Q: What does PET-OMat-S (machine-learned potential) give for Al₃Pd₂Co (P4/mmm)?
A: The elastic modulus C44 is 89.13 GPa, the Poisson's ratio (Voigt–Reuss–Hill average) is 0.337, the longitudinal sound velocity v_l (polycrystalline) is 5.630 km/s, the v_t (polycrystal) is 2.789 km/s and the θ_D from elastic constants is 390.4 K.

Task: estimate the mBEEF result for a neutral Al interstitial in AgAl7 (R-3m) (32-atom cell).
Answer: DOS within ~0.4 eV of E_F 0.321 states/eV per atom

Q: What does r2SCAN+SOC give for the (010) face of CsHSe (P2₁/m) (11.1-Å-thick slab)?
A: The ionization energy is 4.44 eV.

Q: What does DFT-r2SCAN give for the (112̄0) face of Cs₂SiH₆ (P3̄m1) (5.7-Å-thick slab)?
A: The ionization energy is 3.48 eV.

Task: estimate the DFT-PBEsol result for YZrAs (P4/nmm).
Answer: DOS within ~0.4 eV of E_F 0.804 states/eV per atom

Q: What does HISS give for the (010) face of ordered Sc₀.₆In₀.₂Ga₀.₂N (Imm2) (4.5-Å-thick slab)?
A: The ionization energy is 4.88 eV.

As measured, Sn4Sr (Cmcm) has a band gap of 0 eV (a metal, no gap).
Task: estimate the DFT-HSE06 result for Sn₄Sr (Cmcm).
Answer: calculated band gap 0.00 eV

Q: What does rVV10 give for a neutral S interstitial in Hf3ZrS5Te3 (P3m1) (48-atom cell, from the pure elements)?
A: The ΔE_f is 1.10 eV.

Task: estimate the DFT-r2SCAN result for CdSr₂PAs (Cmc2₁).
Answer: ΔE_f -1.13 eV atom⁻¹

Q: What does r2SCAN-L give for TaAg₃SSe₃ (R3m)?
A: The calculated widest gap in the density of states around E_F is 1.712 eV and the calculated HOMO-LUMO energy gap ΔE_HL is 1.712 eV.

Task: estimate the DFT (LDA) result for α-manganese sulfide (Fm3̄m).
Answer: magnetic moment 1.89 μ_B/atom

Task: estimate the DFT-r2SCAN result for the (110) face of Al₅Ni₂Pt₂Rh (P4/mmm) (4.2-Å-thick slab).
Answer: DOS within ~0.2 eV of E_F 0.557 states/eV per atom

Q: What does DFT-r2SCAN give for Hg substituting for In (10-fold site) in Zn2In3 (P63/mmc) (1 in 18)?
A: The DOS within ~0.4 eV of E_F is 0.352 states/eV per atom.

Q: What does SG4 give for the (100) face of PtPdCaGe₂ (P4/nmm) (8.6-Å-thick slab)?
A: The DOS within ~0.2 eV of E_F is 0.561 states/eV per atom.

Task: estimate the TM result for a neutral interstitial oxygen atom in Au₃Ba₂ (R3̄m) (Au-rich case, periodic cell with 35 atoms) (remark: doubtful: it includes the strain energy of another functional's geometry).
Answer: ΔE_f -3.34 eV

Task: estimate the DFT (LDA) result for a neutral vacancy on the scandium sublattice (next to 6 Al, 2 In and 6 Sc) in Al₅InSc₆ (Immm) (24-atom simulation cell).
Answer: DOS within ~0.4 eV of E_F 0.657 states/eV per atom

Task: estimate the DFT-PBEsol result for the (010) face of GaIn₂Ba (Amm2) (7.6-Å-thick slab).
Answer: DOS within ~0.2 eV of E_F 0.627 states/eV per atom

Q: What does DFT-r2SCAN give for Li substituting for Na (site 4 of 4) in Na4MgGe2Se6 (C2) (1 in 8)?
A: The unit-cell parameter a is 7.664 Å, the b is 11.89 Å, the unit cell dimension c is 7.097 Å, the average nearest-neighbor distance at the 6-coordinate dopant site is 2.929 Å and the per-atom volume change ΔV/V_0 is -1.484 %.

Task: estimate the DFT-HSE06 result for Ni3InSn2 (P6/mmm).
Answer: DOS within ~0.4 eV of E_F 0.284 states/eV per atom

Q: What does DFT-HSE06 give for Ga₃NP₂ (Imm2)?
A: The unit-cell parameter a is 3.633 Å, the b is 10.96 Å, the unit cell dimension c is 5.105 Å, the density is 4.658 g cm⁻³, the avg. NN distance r_NN is 2.101 Å and the smallest interatomic separation is 1.959 Å.

Q: What does WC give for Al2Ga3P2As3 (Cm)?
A: The hole effective mass m_h* harmonically averaged over directions is 0.319 m_e.

Task: estimate the DFT-HSE06 result for a neutral vacancy on the fluorine sublattice (site 2 of 3) in RhAgF₅ (C2/c) (28-atom simulation cell).
Answer: DOS within ~0.4 eV of E_F 0.115 states/eV per atom, spin polarization around the Fermi energy -97.22 %, net spin magnetic moment per cell 3 μ_B and maximum site-projected spin moment 0.586 μ_B

Task: estimate the DFT-HSE06 result for the (100) face of Ba₂OHI (C2/m) (18.2-Å-thick slab).
Answer: calculated band gap 4.06 eV

Q: What does HSE06+D3(BJ) give for a sheet of TiGeTe4 (Cmc21) (1 layer)?
A: The EA is 3.89 eV.

Q: What does WC give for MgCs₄As₂ (R3̄m)?
A: The ΔE_f is -0.54 eV atom⁻¹.

Task: estimate the optB88-vdW result for the (10-10) surface of Mg3Y3IrZn2 (P-62m) (6.2 Å film) (remark: doubtful: it includes the strain energy of another functional's geometry).
Answer: surface energy σ 1.15 J/m²

Q: What does DFT-r2SCAN give for the (100) surface of Sc2CoAl4Ge2 (I4/mmm) (8.0 Å film)?
A: The surface energy σ is 1.54 J/m².

Task: estimate the HSE12 result for NbSiSb (P4/nmm).
Answer: DOS within ~0.4 eV of E_F 0.140 states/eV per atom

Task: estimate the r2SCAN+D4 result for a neutral silicon interstitial in Al₃Ca₂Si₄ (P2₁) (36-atom supercell, elemental reference states).
Answer: ΔE_f 2.31 eV

Experiment gives Sr2InSbO6 (P21/c) an optical gap of 4.0 eV (roughly, leaving aside a weak absorption at lower energies, at room temperature, by diffuse reflectance, on a powder).
Task: estimate the DFT-HSE06 result for Sr2InSbO6 (P21/c).
Answer: calculated widest gap in the density of states around E_F 3.560 eV and calculated HOMO-LUMO energy gap ΔE_HL 3.560 eV

Q: What does DFT-r2SCAN give for the (100) face of ordered Ga₀.₅Al₀.₅Sb (Pmn2₁) (4.3-Å-thick slab)?
A: The EA is 3.78 eV.

As measured, BeSe (F-43m) has a band gap of 4.3 eV (adamantine, 300 K).
Q: What does B3LYP give for zinc-blende beryllium selenide?
A: The calculated widest gap in the density of states around E_F is 4.139 eV and the calculated HOMO-LUMO energy gap ΔE_HL is 4.139 eV.